With PET-MAD-S 1.6 (machine-learned potential), we obtain for Al1 In4 P5 (R3m, no. 160) a mean atomic volume of 24.6 Å3/atom.
With DFT (LDA), we obtain for Zn substituting for Li in ilmenite-type LiAsO3 (R-3) (12.5% Zn) a cell length a of 4.864 Å, a cell parameter along the c axis of 13.89 Å, an average of the 3 shortest interatomic distances from the doping site of 1.991 Å and an atomic volume change ΔΩ/Ω_0 of 2.509 %.
With DFT-PBE, we obtain for a (110)-oriented surface of thortveitite-type indium disilicate (t_film = 15.7 Å) an E_vac − E_VBM of 7.24 eV.
With DFT-r2SCAN, we obtain for a neutral zinc monovacancy in cubic rubidium zinc fluoride (pure-element reservoirs, 35-atom supercell) a defect formation energy of 7.65 eV.
With DFT-HSE06, we obtain for a 2D form of S1 Sb4 Se1 Te4 (Pm, no. 6) (2 monolayers) (remark: doubtful) an E_vac − E_VBM of 5.01 eV.
With DFT (LDA), we obtain for a (111)-oriented surface of Be3 Mn1 (Pm3̄m, no. 221) (t_film = 7.4 Å) (remark: doubtful: it includes the strain energy of another functional's geometry) a specific surface energy of 2.78 J/m².
Calculations on the (001) surface of bcc Fe (Im-3m) (8.4 Å film) with optB88-vdW yield a WF of 4.28 eV. In the lab, it shows a work function of 4.67 eV ((001) face).
With PET-OMat-S (machine-learned potential), we obtain for a neutral nickel monovacancy (site 2 of 2) in Co1 Ni1 Si4 (Imma, no. 74) (pure-element reservoirs, 24-atom supercell) a defect formation energy of 2.68 eV.
Calculations on a sheet of 2H-WTe2 (P63/mmc) (2 layers) with vdW-DF-cx yield a calculated energy band gap of 1.03 eV. When WTe2 (1T' monolayer, Pmn21) is measured, the band gap is 0.06 eV (monolayer, film, ARPES).
With DFT-PBE, we obtain for a ruthenium atom occupying a cobalt lattice site in CsCl-type cobalt monosilicide (Pm3̄m, no. 221) (1-in-16 replacement) a cell length a of 2.797 Å, an average of the 8 shortest interatomic distances from the doping site of 2.478 Å and an atomic volume change ΔΩ/Ω_0 of 1.364 %.
Calculations on a neutral selenium-on-sulfur antisite in Cd1 S1 Se1 Zn1 (Pmm2, no. 25) (in-plane biaxial strain of +0.75%, (100)-oriented ({100} in the tetragonal setting), supercell size 32 atoms) with r2SCAN+rVV10 yield a calculated largest spacing between adjacent energy levels near the Fermi level of 1.396 eV and a calculated energy separation between the highest filled and lowest empty states of 1.396 eV. In the lab, Cd0.5Zn0.5S0.5Se0.5 (wurtzite, P63mc) shows a band gap of 2.45 eV (film, 300 K, optical transmission).
With DFT (LDA), we obtain for CoNiGe2 (Pmc21) a mean density of states in a window of roughly ±0.4 eV centred on E_F of 0.392 states/eV per atom.
Calculations on a neutral magnesium-on-beryllium antisite in Be1 Mg2 S2 Se1 (P3m1, no. 156) (pure-element reservoirs, 24-atom supercell) with DFT-PBE yield a defect formation energy of -1.42 eV.
Calculations on a 2D form of Bi3 Sb1 Te6 (Pm, no. 6) (1 monolayer) with PBE+D3 (remark: doubtful) yield an EA of 3.70 eV.
With DFT-r2SCAN, we obtain for bcc lithium a mean density of states in a window of roughly ±0.4 eV centred on E_F of 0.442 states/eV per atom.
With SevenNet-0 (machine-learned potential), we obtain for a neutral tellurium monovacancy (site 1 of 4) in Sn1 Te4 Zr1 (P3m1, no. 156) (pure-element reservoirs, 24-atom supercell) (remark: doubtful: it includes the strain energy of another functional's geometry) a defect formation energy of 2.11 eV.
Calculations on a (001) film of NiAl (about 10 Å thick (on the ordered crystal's own axes)) with DFT-r2SCAN yield a calculated energy band gap of 0.00 eV.
With DFT-HSE06, we obtain for a neutral Se vacancy (next to 3 Sb) in a sheet of InSbSe3 (35-atom cell) a calculated largest spacing between adjacent energy levels near the Fermi level of 0.941 eV and a calculated energy separation between the highest filled and lowest empty states of 0.941 eV.
With DFT-PBEsol, we obtain for a neutral aluminum monovacancy in Al1 Cu3 (P4/mmm, no. 123) (supercell size: 32 atoms) a mean density of states in a window of roughly ±0.4 eV centred on E_F of 0.296 states/eV per atom.
Calculations on a neutral tellurium monovacancy (next to 3 Cd and 1 Zn) in Cd1 Te2 Zn1 (R3m, no. 160) (pure-element reservoirs, 28-atom supercell) with PET-OMat-S (machine-learned potential) yield a defect formation energy of 2.06 eV.
Calculations on a neutral tin monovacancy in Hf1 Se6 Sn1 Zr1 (P3m1, no. 156) (pure-element reservoirs, 36-atom supercell) with PET-OMat-S+D3(BJ) (machine-learned potential) yield a defect formation energy of 4.59 eV.
With GFN1-xTB (tight binding), we obtain for Ge6 Si5 Sn1 (P3m1, no. 156) a calculated energy separation between the highest filled and lowest empty states of 0.042 eV.
With DFT-PBEsol, we obtain for a (101)-oriented surface of bismuth oxyselenide (I4/mmm, no. 139) (t_film = 7.4 Å) an E_vac − E_VBM of 4.76 eV. As measured, Bi2O2Se (I4/mmm) has an ionisation energy of 5.1 eV (n-type, valence band level).
With PET-OMAD-S (machine-learned potential), we obtain for neutral hydrogen in an interstitial position in Ga4 Ti2 Y1 (I4/mmm, no. 139) (pure-element reservoirs, 28-atom supercell) a defect formation energy of -0.44 eV.
With HSE06@PBE, we obtain for Al1 As4 Ga3 (P1, no. 1) ((001) biaxial strain ε = +1% (a {311} plane of the underlying cubic structure)) a calculated largest spacing between adjacent energy levels near the Fermi level of 1.367 eV and a calculated energy separation between the highest filled and lowest empty states of 1.367 eV. When Ga0.75Al0.25As (alloy, F-43m) is measured, the band gap is 1.81 eV (film, 300 K, direct, reflectivity).
Calculations on a (100)-oriented surface of Th2S3-type titanium(III) oxide (t_film = 7.8 Å) with DFT-PBE yield a calculated energy band gap of 0.00 eV. As measured, bulk Ti2O3 (corundum, R-3c) has a band gap of 0.1 eV (earlier experiment).
With DFT-PBE, we obtain for a (111)-oriented surface of vacancy-ordered double perovskite rubidium hexachlorotitanate (t_film = 17.7 Å) an EA of 4.49 eV.
With DFT-HSE06, we obtain for a 2D form of 1T-chromium ditelluride (2 monolayers) a calculated energy band gap of 0.00 eV.
Calculations on a (110)-oriented surface of chalcopyrite copper aluminum disulfide (t_film = 5.7 Å) with PBE+D3 (remark: doubtful: it includes the strain energy of another functional's geometry) yield a specific surface energy of 0.75 J/m².
With DFT-PBEsol, we obtain for a (100)-oriented surface of Bi1 Ta1 Te4 (Pmn2₁, no. 31) (t_film = 5.8 Å) a specific surface energy of 0.40 J/m².
Calculations on a (010)-oriented surface of Hf1 Si2 Ti1 (Pmc2₁, no. 26) (t_film = 5.1 Å) with DFT-PBEsol yield a WF of 4.18 eV.
With DFT-PBEsol, we obtain for TiSiO4 (I41md) a mass density of 4.258 g/cm3, a mean nearest-neighbour distance of 1.792 Å, a cell length a of 6.179 Å, a cell parameter along the c axis of 5.717 Å, an average distance between Ti and its 6 nearest neighbours of 1.940 Å and an average distance between Si and its 6 nearest neighbours of 1.812 Å.